Calculated properties

CaZnPI [R3m] was studied in PET-MAD-S 1.6 (machine-learned potential), where its C44 equals 1.29 GPa and its Poisson's ratio from the Hill-averaged bulk and shear moduli equals 0.309.
Within PBE, Ta2Nb5N7 [C2/m] is found to have a cell volume per atom of 11 Å³ per atom.
Within PBEsol, ZnP4 [P41212] ([100] axis strained uniaxially by -1.2%) is found to have a calculated bandgap of 0.7 eV.
Within PBE, W3AlC2 [P63/mmc] is found to have a mean density of states in a window of roughly ±0.4 eV centred on EF of 0.671 states/eV per atom, a Voigt–Reuss–Hill shear modulus of 100.6 GPa, a Young's modulus (Voigt–Reuss–Hill average) of 264.6 GPa, a C11 of 372.4 GPa, a C12 of 162.9 GPa and a C13 of 176.8 GPa.
HfZr2TiO8 [Pm] was studied in PET-OMat-S+D3(BJ) (machine-learned potential), where its cell volume per atom equals 11 Å³ per atom.
MgZn3O4 [Pmm2] (-1.5% biaxial strain in the (001) plane) was studied in PBE (remark: doubtful), where its mh* (harmonic average over directions) equals 0.597 m_0.
TiTaSiGe [Pmmm] was studied in PW91, where its mean density of states in a window of roughly ±0.2 eV centred on EF equals 0.480 states/eV per atom.
Heusler Co2MnGa [Fm-3m] was studied in PBEsol, where its lowest optical phonon frequency at Γ (imaginary shown as negative) equals 233.4 cm-1.
Within PBE, Ti2Pd3 [Cmcm] is found to have a calculated bandgap of 0.0 eV.
Within PBEsol, pyrophanite (MnTiO3) [R-3] (remark: not the ground state) is found to have a cell volume per atom of 11 Å³ per atom. As measured, it has a volume of 10.89 Å³/atom (diffraction).
Within MACE-MPA-0 (machine-learned potential), TaMoGe2Si2 [Amm2] is found to have a bulk modulus B of 182 GPa.
CdCo2GeO5 [P4/nmm] was studied in PBE+U, where its lattice parameter along the a axis equals 6.759 Å and its lattice parameter c equals 4.863 Å.
InAl7N8 [P3m1] was studied in HSE06@PBE, where its calculated lowest direct bandgap equals 2.600 eV.
Mg3Au [P63/mmc] was studied in PBE, where its cell volume per atom equals 19 Å³ per atom. In experiments on it, the volume is 19.72 Å³/atom (diffraction).
MgZn2S2Se [P3m1] was studied in PBE, where its cell volume per atom equals 22 Å³ per atom.
Within r2SCAN, Ag2CuAl9 [P4/mmm] is found to have a mean density of states in a window of roughly ±0.4 eV centred on EF of 0.346 states/eV per atom.